Simulation summary

HSE06 run on In2PbBr2I2 (C2/m), +2.4% biaxial strain in the (100) plane finished: calculated bandgap = 2.00 eV
SG4 run on altaite (PbTe) finished: average volume per atom = 33.1 Å³ per atom; vs lab value: volume 33.61 Å³/atom (298 K, diffraction)
r²SCAN+rVV10 run on TeAsI (P3m1) finished: m_h* (harmonic average over directions) = 0.505 m_0
LDA run on OsSr2O6 (P-3, #147) finished: calculated bandgap = 0.93 eV
PBEsol run on ordered In0.5Al0.25Ga0.25S (I-42m, #121) finished: B_0 = 40 GPa
optB88-vdW run on TaCs3S2Se2 (Fmm2, #42), (001) in-plane biaxial strain of +2%, no out-of-plane cell relaxation finished: calculated smallest direct gap = 2.504 eV
HSE12s+SOC run on Al5PtCo4 (P4/mmm, #123), +3.38% [110]/[001] shear strain finished: calculated bandgap = 0.00 eV
r2SCAN run on Mo2CaO4 (I41/amd, #141), +3.6% axial strain along [100] at fixed cross-section finished: maximum local spin moment = 1.712 Bohr magnetons, strain energy per atom = 15.33 meV atom⁻¹, σ (uniaxial, tension positive) = 10.94 GPa
optB88-vdW run on Zn2Pb3Se5 (R3m, #160) finished: average volume per atom = 29.1 Å³ per atom
PET-MAD-S 1.6 (machine-learned potential) run on ordered InP0.4As0.6 (R3m, #160) finished: average volume per atom = 27.3 Å³ per atom
PBEsol run on ordered PbHf0.5Zr0.5O3 (P1, #1) finished: mean bond length at the Hf site for 6-fold coordination = 2.088 angstrom
PBEsol run on PbAlHf4 (I422, #97) finished: B_0 = 119 GPa
r2SCAN run on ordered Sc0.2Al0.8N (I-4m2, #119) finished: average volume per atom = 11.2 Å³ per atom
PET-OMat-S (machine-learned potential) run on SnPb2MgS4 (C2/m, #12) finished: average volume per atom = 24.3 Å³ per atom
PBEsol+D3(BJ) run on AlN (P42/mnm), -3% uniaxial strain along [110] finished: average volume per atom = 10.6 Å³ per atom; vs lab value: unstrained AlN (P63mc): volume 10.43 Å³/atom (diffraction)
LDA run on Sn2Mn2Sr (I4/mmm, #139) finished: D(E) averaged from about 0.2 eV below to about 0.2 eV above E_F = 0.547 states/eV per atom, maximum local spin moment = 3.141 Bohr magnetons
SOGGA run on In3TlH4S4 (P1, #1) (remark: doubtful: it includes the strain energy of another functional's geometry) finished: formation energy referenced to the P-1 phases of InHS and TlHS = -3.629 meV atom⁻¹
r2SCAN run on Mn2SrH6 (P6/mmm, #191) finished: average volume per atom = 10.2 Å³ per atom
revTPSS run on Sn2Ir (Fm-3m, #225) finished: average volume per atom = 21.2 Å³ per atom; vs lab value: volume 21.22 Å³/atom (diffraction)
MS-PBEl run on FeTi2H2 (I4/mmm, #139) finished: E_f = -0.40 eV/atom
LDA run on Sn2AsS (R-3m) finished: D(E) averaged from about 0.2 eV below to about 0.2 eV above E_F = 0.507 states/eV per atom, ⟨v_F⟩ = 6.947 10⁵ m/s
HSE06 run on RbKNaAs (F-43m) finished: E_f = -0.34 eV/atom
PBEsol run on Au4Ti (I4/m, #87) finished: average volume per atom = 16.5 Å³ per atom
PBEsol run on ordered Zn1.5Hg0.5WO4 (P1, #1), +1.2% strain applied along the [001] axis finished: ε(0) = 20.3